First-principles data

Compound & Space group & System & Functional & Remark & Cell volume per atom [A^3/atom] & experiment \\
\hline
tetragonal BeAg2SiS4 & I-4, No. 82 & - & r²SCAN & - & 19.1 & - \\
orthorhombic SnGe5 & Imm2, No. 44 & - & HSEsol & - & 24.1 & - \\
hexagonal Li3Sb & P63/mmc & - & PBEsol+D3 & - & 18.7 & volume 19.88 Å³/atom (diffraction) \\
Ni2Al & P-62m & - & N12 & - & 11.3 & - \\
cubic FeSi2 & Fm-3m, No. 225 & +1.2% (001) biaxial strain & WC & - & 12.9 & unstrained FeSi2 (P4/mmm): volume 12.47 Å³/atom (diffraction) \\
Ag2Au2Al & C2/m & - & optPBE-vdW & doubtful: it relaxed to a cell whose proportions differ from the given one's by over 8% & 17.7 & - \\
hexagonal Zr3Ir2In3 & P-62m, No. 189 & - & r²SCAN & - & 20.2 & - \\
Cu2CdGeSeTe3 & Cm & -0.75% biaxial strain in the (001) plane & HSE & - & 27.3 & - \\